hydroxylated monoclinic HfO2(-111), with 2.3 terminal OH and 2.3 bridging OH per nm², surface O atom (bonded to 2 Hf, and to Hf of the adsorbate; 0.7 Å below the adsorbate-free surface's top heavy atom) beside the adsorbed product of the step O-H* + O-Hf(OMe)3* → (O)2Hf(OMe)2* + MeOH (earlier: Hf(OMe)4 monomer binds at O-H and loses OMe as MeOH), coverage 0.76 per nm² | r²SCAN ΔSCF on r²SCAN+rVV10 geometries (remark: its lab check passed, but had no case like this; the product may have lower forms) | E_B(O 1s) (adsorbate-free surface E_vac = 0, calibrated to one experimental line): 535.23 eV | oxygen 1s core-electron binding energy shift (ΔCEBE) from the same level in the substrate: 0.02 eV | initial-state part of BE(O 1s) − BE(substrate O 1s): -0.12 eV | final-state (screening) contribution to the O 1s binding energy shift from the substrate line: 0.14 eV
the gas-phase dissociative electron attachment e⁻ + RhCp(CO)(NMe3) → Rh(CO)(NMe3)⁻ + Cp | PBE0-D3(BJ)//ωB97X-D3(BJ) (remark: not checked against measurements) | 0 K thermochemical threshold energy: 2.21 eV
fcc Rh(111)/hcp Ru(0001)/fcc Rh(111) heterostructure with an Ru thickness of 7 atomic planes, listed from the bottom up, strained by up to 0.4%, close-packed rows parallel, the two leads twinned | DFT (r2SCAN) (remark: an idealized interface) | out-of-plane separation Δz between adjacent Ru and lower Rh layers: 2.16 Å | minimum Rh–Ru separation between Ru and the underlying Rh: 2.66 Å
amorphous In-Ga-Zn oxide (In:Ga:Zn = 1:1:4), O atom (bonded to 1 In and 3 Zn at 2.00 to 2.23 Å), defect-free, quenched sample 1 | r²SCAN with semicore states (remark: such values missed their lab check; a learned potential made the glass) | nuclear quadrupole coupling constant C_Q of ¹⁷O: 3.47 MHz
zinc blende AlN with Cr on 8.33% of the cation sites, stress-free, one quasi-random Al44Cr4N48 cell | DFT (r2SCAN) (remark: not checked against measurements) | lattice parameter a: 4.383 Å
C6H6-covered Al-terminated Al3Ti(110), 1.87 nm² cell | rev-vdW-DF2 (remark: at best metastable in rev-vdW-DF2; a forced packing, past saturation; lies above a mixture of thinner and denser layers in rev-vdW-DF2) | work function at a coverage of 3.7 per nm²: 4.19 eV
beta-Si3N4 [P6_3/m], (C(Si) + C(Si)) complex, charge +1, spin 1/2, about Cs symmetry, nucleus: Si with 4 N at 1.73 to 1.79 Å, 1.79 Å from the atom with the most spin | hybrid DFT (HSE06) (remark: the isotropic part lacks core polarization) | ²⁹Si HFC A_xx (principal value of smallest magnitude): 33.1 MHz | ²⁹Si principal hyperfine coupling constant (intermediate in magnitude): 34.7 MHz | ²⁹Si HF tensor principal value A_ii (largest in magnitude): 35.3 MHz
clean Ru(0001), S atom (bonded to H and C, and to 2 Ru of the surface) of intact adsorbed PhSH, coverage 0.99 per nm² | PBEsol ΔSCF on r²SCAN+rVV10 geometries (remark: its lab check passed, but had no case like this; at best metastable, as a reacted form is lower) | S 2p3/2 XPS peak position on a Fermi-referenced binding-energy scale calibrated with one measured line: 164.15 eV
gaseous FSO3H, name: fluorosulfonic acid | ωB97X-D3(BJ) | zero-point energy: 0.762 eV | lowest vibrational frequency in the harmonic approximation: 303 cm-1 | highest ν_harm: 3802 cm-1
the reaction C2H4* → CH2CH* + H* on Al-terminated θ-CuAl2(001) | harmonic transition-state theory on RPBE//rev-vdW-DF2 | base-10 logarithm of the forward reaction rate constant in s⁻¹ at 200 °C: -1.5 | base-10 logarithm of the forward reaction rate constant in s⁻¹ at 300 °C: 1.0 | base-10 logarithm of the forward reaction rate constant in s⁻¹ at 400 °C: 2.8 | log10 of the site-normalized backward rate constant in s⁻¹ at unit coverages, 300 °C: 1.4 | log10 of the reactive sticking probability at 300 °C: -10.0
Ruddlesden-Popper-type Sr4Ti3O10, (001) film at +1% biaxial strain, space group Fmm2, the ideal Ruddlesden-Popper cell's axes a ≤ b | PBEsol on r²SCAN+rVV10 geometries (remark: not checked against measurements) | mean Sr Born charge Z* parallel to a: 2.47 e | mean Sr BEC along b: 2.47 e | average Born effective charge of Sr along the c axis: 2.67 e | mean Ti Born charge Z* parallel to a: 6.90 e | mean Ti BEC along b: 6.90 e | average Born effective charge of Ti along the c axis: 6.28 e
gas-phase dissociation Al(vinyl)Cl⁻ → AlCl + C2H3⁻ | ωB97M-V//ωB97X-D3(BJ) (remark: not checked against measurements) | dissociation energy (T = 0 K): 2.69 eV
aqueous [B(OH)3-F]⁻, before any attack on the bond shown by the dash | ωB97M-V/SMD//B3LYP-D4 | Wiberg bond index (WBI) for the B-F bond to the departing group: 0.63 | partial charge on the central B from IAO population analysis: 0.96 e | partial charge on the leaving fluorine from intrinsic atomic orbital analysis: -0.58 e | highest occupied molecular orbital (HOMO) energy: -10.556 eV | LUMO level (possibly a diffuse orbital): 0.784 eV
NO(ads) on freestanding ML-MoS2, coverage 0.72 per nm², intact | RPBE-D3//r²SCAN+rVV10 (remark: not checked against measurements) | adsorption energy E_ads (negative = exothermic): -0.13 eV
CaRh6As4 [P-6m2], r2SCAN structure | DFT (PBEsol) | G/A (ballistic) across (0001): 0.402 ×10¹⁵ S/m² | G/A (ballistic) across (10-10): 0.386 ×10¹⁵ S/m² | G/A (ballistic) across (11-20): 0.396 ×10¹⁵ S/m² | G/A (ballistic) across (10-11): 0.391 ×10¹⁵ S/m²
vapor-phase Ru(N2) splitting into one ruthenium atom and N2 | ωB97M-V//ωB97X-D3(BJ) (remark: not checked against measurements; an atom's spin-orbit lowering may be too small) | 0 K bond dissociation energy: 0.58 eV
aqueous cleavage of the Si-O bond of Si(OH)2-O in the ring Si(OH)2O(SiH2O)3 (a cluster model of SiO2) by water, 3 further explicit waters, in pure water, associative path | LC-ωPBE-D3(BJ)/SMD//B3LYP-D4 (remark: this method missed its lab check; in ωB97M-V/SMD it lies below a neighboring minimum, so is no barrier from that side) | relative Gibbs energy of TS2 (2 H transfers, 25 °C, separated reactants = 0): 78.5 kJ mol⁻¹ | free energy of the third transition state (Si-O bond breaking with hydrogen transfer) with respect to the isolated reactants at 25 °C: 84.1 kJ mol⁻¹
Rh [Fm-3m], (111) face, unreconstructed | RPBE on rescaled PBEsol geometries (remark: not checked against measurements) | E_vac − E_F: 4.96 eV; vs measured: work function = 5.46 eV (single crystal, (111) face, recommended value from a review of measurements)
gaseous Mo(iPrCp)2H⁺, singlet, rearranged, cation of: hydridobis(isopropylcyclopentadienyl)molybdenum | B2GP-PLYP-D3(BJ)//ωB97X-D3(BJ) (remark: a ground state's spin is unsure) | S–T gap E_triplet − E_singlet (without ZPVE): 0.26 eV
O(2×1)/Mo(110) with threefold-hollow adsorption at θ_O = 0.5, C atom (in C2H5S; bonded to 3 H and C) of reacted EtSH (split into C2H5S (on Mo) and H (on Mo)), coverage 0.89 per nm² | RPBE ΔSCF on r²SCAN+rVV10 geometries (remark: its lab check passed, but had no case like this; other products may be lower; the hole is probably overscreened in this small cell) | C 1s XPS peak position on a Fermi-referenced binding-energy scale calibrated with one measured line: 285.04 eV
ordered In0.125Al0.875N [Cm], Na(i), an ordered alloy | DFT (r2SCAN) | Q_Bader(Na), q = +1: 0.78 e
gas-phase reaction Si(SiCl3)(NMe2)3 → Si(NMe2)3 + SiCl3 | PBE0-D3(BJ) | Si-Si distance to the leaving ligand in the reactant: 2.371 Å | total WMBO to the leaving ligand: 0.74 | relaxed stretching force constant of the bond being broken: 153 N/m | atoms-in-molecules (AIM) charge on the leaving ligand in the reactant: -0.63 e | unrelaxed electronic dissociation energy: 356 kJ mol⁻¹
α-cristobalite SiO2(101) with 4.9 Si-H per nm², etch step (*O)3SiH + HF(g) → (*O)2SiHF + *OH (HF breaking the Si-O back bond), 1.63 nm² cell | r²SCAN+rVV10 (remark: charges from the smooth valence density) | partial charge (Bader) on the reacting silicon at the transition state: 3.10 e | partial charge (Bader) on the reacting oxygen at the transition state: -1.56 e | partial charge (Bader) on the reacting fluorine at the transition state: -0.81 e | partial charge (Bader) on the reacting hydrogen at the transition state: 0.70 e
low-density a-InGaZnO4 (ρ = 5.53 g/cm³), O atom (bonded to 1 In, 1 Ga and 1 Zn; to 2 In, 1 Ga and 1 Zn without the defect; 2.99 Å from the defect) at interstitial H (charge -1; as a hydroxyl; nearest metals Zn at 2.4 Å, Zn at 2.5 Å, Zn at 2.6 Å, In at 3.3 Å and Ga at 3.4 Å) | LAK on r²SCAN geometries (remark: such values missed their lab check; a learned potential made the glass; it may ionize in a larger cell; metals trap two of the electrons, and in HSE06 such forms are almost never as stable as charge +1; includes a lasting rearrangement of the glass) | nuclear quadrupole coupling constant C_Q of ¹⁷O: 2.26 MHz
gas-phase dissociation MgCp(NHMe) → MgCp + NHMe | ωB97M-V//ωB97X-D3(BJ) (remark: not checked against measurements) | 0 K bond dissociation energy: 3.22 eV
Mo2N [I4_1/amd], vacancy-mediated migration of Al, on Mo's site, paired with a vacancy of Mo | HSE06 on r²SCAN geometries (remark: not checked against measurements; the host's order may not be its lowest; the perfect host can distort, which makes this less sure; activation energies built on it missed their lab check) | upper-bound activation energy for migration in three dimensions: 3.03 eV
the reaction cyclo[C(CH3)CH2CH2CH2CH]* → cyclo[C(CH3)CH2CH2CHCH]* + H* on Ir(211) | harmonic transition-state theory on r²SCAN+rVV10//rev-vdW-DF2 (remark: the same calculation in rev-vdW-DF2 missed its lab check on barriers) | base-10 logarithm of the forward reaction rate constant in s⁻¹ at 200 °C: 11.2 | base-10 logarithm of the forward reaction rate constant in s⁻¹ at 300 °C: 11.6 | base-10 logarithm of the forward reaction rate constant in s⁻¹ at 400 °C: 11.8 | log10 of the site-normalized backward rate constant in s⁻¹ at unit coverages, 300 °C: 4.2 | log10 of the reactive sticking probability at 300 °C: 0.0
ScAu [Pm-3m], r2SCAN structure | DFT (r2SCAN) (remark: the lattice has imaginary phonons at 295 K in one or more functionals) | G/A (ballistic) across (001): 0.678 ×10¹⁵ S/m² | G/A (ballistic) across (110): 0.783 ×10¹⁵ S/m² | G/A (ballistic) across (111): 0.845 ×10¹⁵ S/m²
F on N's site in a stack of amorphous HfO2 between TiN(001) electrodes with 5.2 more O per nm², in the electrode's outer plane at interface 1, at a site bonded to 1 Hf + 5 Ti, 8.6×10¹³ per cm² | hybrid DFT (HSE06) (remark: one site in one model; includes another atom's leaving its site; another form of the defect shifts it differently; includes a wider rearrangement of the stack; only its sign was checked against measurements) | ΔΦ_B,n (> 0 when the effective work function increases): -0.52 eV
asymmetric tilt GB with tilt axis [110], misorientation angle 45.0° and boundary planes (-2 2 7) and (-5 5 3) in CsCl-type RuAl | DFT (r2SCAN) (remark: a lower structure may exist) | interface excess volume per area: 0.34 Å | nearest-neighbor Al-Al distance (shortest): 2.41 Å | min. Al-Ru interatomic distance, d_min: 2.30 Å | nearest-neighbor Ru-Ru distance (shortest): 2.41 Å
c-BN, F(i) | hybrid DFT (HSE06) (remark: a lower state may be missing; the host's gap may be too narrow; this method missed its lab check) | (0/+1) defect level above the top of the valence band: 2.82 eV | (0/+1) defect level below the bottom of the conduction band: 2.97 eV | (-1/0) defect level above the top of the valence band: 3.75 eV | (-1/0) defect level below the bottom of the conduction band: 2.04 eV
Zn on In's site near the interface of amorphous Al2O3 on bixbyite In2O3(001), 3.9 Å into the bixbyite In2O3 from interface 1 | TASK (remark: one site in one model; a metastable level in HSE06; the same calculation in HSE06 missed its lab check) | thermodynamic charge transition level ε(0/-1) above the valence-band maximum of bixbyite In2O3: 0.12 eV